| Crystal | Space group | System | Functional | Remark | Result | measured |
|---|---|---|---|---|---|---|
| rhombohedral Y$_{2}$Co$_{3}$Al | R$\bar{3}$m | - | TASK | - | density of states within about 0.4 eV of the Fermi level 1.018 states/eV per atom | - |
| Sc3CoAu2 | P4/mmm | - | WC | - | density of states within about 0.4 eV of the Fermi level 0.757 states/eV per atom; spin polarisation near the Fermi level 2.55 %; largest spin moment on one atom 0.697 μB | - |
| filled skutterudite EuFe$_{4}$P$_{12}$ | - | Mn at the Fe position, 1/8 substitution | PBEsol+SOC | - | density of states within about 0.4 eV of the Fermi level 0.652 states/eV per atom; net spin moment of the cell 14.35 μB; largest spin moment on one atom 6.305 μB; largest orbital moment on one atom, in size 0.473 μB | - |
| tetragonal CoTi$_{2}$Si$_{2}$ | P4/mbm | neutral Co on the Si site, 30-atom supercell, referenced to the pure elements | r²SCAN+rVV10 | - | formation energy 2.16 eV | - |
| hexagonal Zr$_{3}$Co$_{2}$Cu$_{3}$ | P$\bar{6}$2m | (10$\bar{1}$0) facet, film thickness 17.0 Å | LDA | - | density of states within about 0.2 eV of the Fermi level 0.900 states/eV per atom | - |
| rhombohedral MgAu$_{4}$Zn$_{2}$Al | R$\bar{3}$m | Pb at the Al position, 1/4 substitution | rev-vdW-DF2 | - | density of states within about 0.4 eV of the Fermi level 0.262 states/eV per atom | - |
| rhombohedral InGa$_{4}$P$_{5}$ | R3m | - | MACE-MPA-0+D3(BJ) (machine-learned potential) | - | lowest optical phonon at the zone centre (negative if imaginary) 46.59 cm⁻¹ | - |
| fcc Al | - | (001) facet, film thickness 6.0 Å | r2SCAN | - | surface energy 1.14 J/m2 | Al (Fm-3m): mean surface energy 0.98 J/m² (solid-vapor surface) |
| Hf2S3Se | - | Te substituting for Se in a sheet, 1 in 6 | MS0 | - | ionization energy 6.26 eV | - |
| Cu4BiP10 | R3m | neutral P vacancy (site 2 of 4), 30-atom cell, from the pure elements | SevenNet-l3i5 (machine-learned potential) | - | formation energy 1.49 eV | - |
| tetragonal Ir$_{4}$CuGa$_{3}$ | I4/mmm | - | PBEsol | - | volume 13.4 Å³/atom | - |
| Sr2FeReO6 | I4/m | (100) surface, 5.5 Å film | r²SCAN+rVV10 | doubtful: it includes the strain energy of another functional's geometry | surface energy 1.32 J/m2 | - |
| monoclinic MgMnBi$_{2}$S$_{4}$Cl$_{2}$ | C2/m | - | PET-OMat-S (machine-learned potential) | not the ground state | shear modulus (Hill average) 18.18 GPa; Young's modulus (Hill average) 46.29 GPa; Poisson's ratio (Hill average) 0.273; longitudinal speed of sound in a polycrystal 3.428 km/s; transverse speed of sound in a polycrystal 1.916 km/s; elastic Debye temperature 222.2 K | - |
| triclinic SrCaZn$_{2}$As$_{3}$ | P$\bar{1}$ | neutral Ca on the Sr site, 28-atom supercell, referenced to the pure elements | PBEsol | - | formation energy 0.16 eV | - |
| triclinic La$_{6}$Ge$_{2}$AsTe$_{3}$ | P$\bar{1}$ | - | HSE12s | - | density of states within about 0.4 eV of the Fermi level 0.222 states/eV per atom | - |
| tetragonal RhCoPd$_{2}$As$_{2}$ | P$\bar{4}$m2 | Fe at the Pd position, 1/8 substitution | PBEsol | - | density of states within about 0.4 eV of the Fermi level 0.408 states/eV per atom; spin polarisation near the Fermi level -34.20 %; net spin moment of the cell 2.317 μB; largest spin moment on one atom 2.462 μB | - |
| monoclinic Mo$_{9}$Pt$_{2}$Ag | P2/m | neutral missing Pt atom, 24-atom supercell, referenced to the pure elements | HSE06 | doubtful: it includes the strain energy of another functional's geometry | formation energy 4.35 eV | - |
| tetragonal TiIrAl$_{5}$ | P4/mmm | - | LDA | - | density of states within about 0.4 eV of the Fermi level 0.450 states/eV per atom | - |
| tetragonal V$_{5}$MoFe$_{2}$ | I4/mmm | - | HSE06 | - | bulk modulus 243 GPa | - |
| trigonal Zr$_{3}$PtNi$_{2}$Zn$_{3}$ | P31m | neutral missing Ni atom, 27-atom host supercell | r2SCAN | - | mean outward shift of the defect site's first shell of neighbours 0.019 Å; largest shift of a host atom 0.091 Å | - |
| 1T-TaS$_{2}$ | - | Se at the Ta position, 1/9 substitution | r²SCAN+D3(BJ) | - | density of states within about 0.4 eV of the Fermi level 0.380 states/eV per atom | - |
| tetragonal ZrTa$_{3}$Nb$_{4}$ | P4/mmm | neutral missing Ta atom (site 2 of 3), 32-atom supercell, referenced to the pure elements | r2SCAN | doubtful | formation energy 2.63 eV | - |
| chalcopyrite CuBSe$_{2}$ | - | (110) facet, film thickness 5.6 Å | TASK | - | ionization energy 5.27 eV | - |
| β-FeSi$_{2}$ | - | Ag at the Fe position (site 2 of 2), 1/8 substitution | r2SCAN | - | calculated gap between filled and empty levels 0.000 eV | - |
| tetragonal MgLa$_{12}$In$_{3}$ | P4/mmm | - | HSE06 | - | density of states within about 0.4 eV of the Fermi level 1.065 states/eV per atom | - |
| cubic Mg$_{2}$NbIr | F$\bar{4}$3m | neutral Mg on the Nb site, 64-atom supercell, referenced to the pure elements | r²SCAN+rVV10 | - | formation energy 0.84 eV | - |
| NaBa2Ta3O9 | P-3m1 | neutral O vacancy (5-fold site), 30-atom cell, from the pure elements | r2SCAN | - | formation energy 7.07 eV | - |
| hexagonal GeI$_{2}$ | P6$_{3}$mc | - | HSEsol | - | calculated smallest direct gap 2.561 eV; hole mass (harmonic mean over directions) 1.291 m_e | GeI2 (P-3m1): band gap 2.59 eV (optical measurement) |
| MgCu2SnSe4 | I-4 | Ga substituting for Sn, 1 in 4 | MACE-MPA-0 (machine-learned potential) | - | substitution energy -0.58 eV | - |
| triclinic Bi$_{3}$SbAsSe$_{2}$ | P$\bar{1}$ | - | LDA | doubtful: it includes the strain energy of another functional's geometry | formation energy -0.11 eV/atom | - |
| monoclinic Cs$_{2}$TeO$_{2}$F$_{4}$ | C2/m | - | PBEsol | - | elastic Debye temperature 167.4 K | - |
| hexagonal TiRh$_{3}$ | P6$_{3}$/mmc | - | PBEsol | - | density of states within about 0.2 eV of the Fermi level 0.855 states/eV per atom | - |